| formula | space group | case | expt. | method | result |
|---|---|---|---|---|---|
| CrWCN | P3m1, No. 156 | - | - | DFT (PBEsol) | lowest zone-center optical phonon frequency (negative if imaginary) 229.9 1/cm |
| α-quartz SiO2 | - | +1% biaxial strain in the (0001) plane | unstrained SiO2 (P3121): volume = 12.62 Å³/atom (diffraction) | PET-OMat-S+D3(BJ) (machine-learned potential) | cell volume per atom 12.9 Å3/atom |